PBEsol run on Ga3Al2As4Sb in Cm finished: frequency of the lowest Γ-point optical mode (negative values denote imaginary frequencies) = 55.05 1/cm
r2SCAN run on CuTiGe(010) in Pnma, 9.5 Å thick layer finished: DOS near EF (about ±0.2 eV) = 0.659 states/eV per atom
HSE06 run on trizirconium tetranitride(11-20) in R-3m, 3.4 Å thick layer finished: calculated band-gap energy = 2.14 eV; vs experiment: bulk Zr3N4 (cubic Th3P4 type, I-43d): band gap 1.6 eV (direct; spectroscopy combined with theory, soft X-ray spectroscopy)
r²SCAN+D4 run on In3AlAs2Sb2 in P1, neutral vacancy on the antimony sublattice (V(Sb)) (next to 1 Al and 3 In), 32 atoms per supercell, pure elements as reference finished: defect formation enthalpy ΔHf = 2.56 eV
r2SCAN run on RbYTl2Cl6 in R3, neutral vacancy on the chlorine sublattice (V(Cl)) (site 2 of 2), cell size N_atoms = 30 finished: max. displacement of host atoms = 1.867 Å
PBEsol run on lead tetroxide in Pbam, niobium substituting for lead (Nb(Pb)) (site 1 of 2), 1 out of 12 (remark: doubtful) finished: cell spin magnetic moment = 0.500 μ_B, maximum atom-resolved spin moment = 0.102 μ_B
HISS run on Ag8Sn3 in C2/m finished: DOS near EF (about ±0.4 eV) = 0.247 states/eV per atom
r2SCAN run on GaB2P3 in Cm finished: calculated largest energy gap near the Fermi level = 0.523 eV, calculated HOMO-LUMO energy gap ΔEHL = 0.523 eV
r2SCAN run on LaPd2Al3 in P6/mmm, indium substituting for aluminum (In(Al)), 5.56% In doping finished: DOS near EF (about ±0.4 eV) = 0.455 states/eV per atom
SevenNet-l3i5 (machine-learned potential) run on Li6Nb2PO6 in P1, pair arrangement: intermediate finished: pair association energy (negative favors association) = 0.208 eV
mBEEF run on trirutile nickel tantalate finished: maximum atom-resolved spin moment = 1.680 μ_B; vs experiment: ordered moment 1.93 μB (tri-rutile, for Ni, 2 K, neutron powder diffraction)
r²SCAN+D3(BJ)-ATM run on KNaTa2O6 in Amm2, tin substituting for tantalum (Sn(Ta)), 1 out of 6 (remark: doubtful) finished: cell spin magnetic moment = 0.405 μ_B, maximum atom-resolved spin moment = 0.038 μ_B
r²SCAN+D3(BJ) run on HfTiVSe6 in Cm, isolated sheet, 1 layer thick finished: cleavage energy = 0.40 J m⁻²
r²SCAN+D3(BJ) run on TiTe2 in R-3m finished: volume = 28.0 Å³ per atom; vs experiment: TiTe2 (P-3m1): volume 26.76 Å³/atom (diffraction)
r²SCAN+SOC run on Sc4Hf3ZrN8 in R-3m, neutral zirconium on the hafnium site (Zr(Hf)), cell size N_atoms = 32 finished: DOS near EF (about ±0.4 eV) = 0.224 states/eV per atom
PBEsol run on Ti2NbSb in P4/mmm finished: stiffness matrix element C33 = 278.9 GPa, stiffness matrix element C44 = 75.90 GPa, νH = 0.279, longitudinal wave velocity of the polycrystalline aggregate = 5.695 km s⁻¹, vt (polycrystal) = 3.155 km s⁻¹, Debye temperature from elastic constants = 402.4 K